Simulation summary

SrGaB2S3O3 [P1] / r2SCAN / calculated band gap: 0.00 eV
Ba<sub>2</sub>GeSe<sub>4</sub> [#40] / optB88-vdW (remark: doubtful: it includes the strain energy of another functional's geometry) / formation energy from the elements: -1.39 eV atom⁻¹
CdSn2I6 [C2/m] / r2SCAN+SOC / direction-averaged hole mass m<sub>h</sub> (harmonic mean): 0.688 m_e
SrAg2Ge2 [I4/mmm], on the lattice of SrNi2Ge2 / PBEsol / ρ<sub>0λ</sub> along c: 11.98 10⁻¹⁶ Ω m²
MgCd4Se3Te2 [R3m] / AM05 / effective mass of electrons: 0.08 m_e
D03 Mg<sub>3</sub>La / PBEsol (remark: without LO-TO splitting) / highest Γ-point phonon frequency: 230 cm⁻¹
Ag<sub>3</sub>PS<sub>4</sub> [#31] / r2SCAN / volume per atom: 21.5 Å^3/atom; vs lab value: volume = 21.32 Å³/atom (diffraction)
Fr<sub>2</sub>MgZnI<sub>6</sub> [#164] / HSE06 / highest Gamma-point phonon wavenumber of the calculated cell: 226.7 cm⁻¹ / ΔE<sub>mix</sub> vs. P63/mmc FrMgI<sub>3</sub> and P63/mmc FrZnI<sub>3</sub>: -0.084 meV atom⁻¹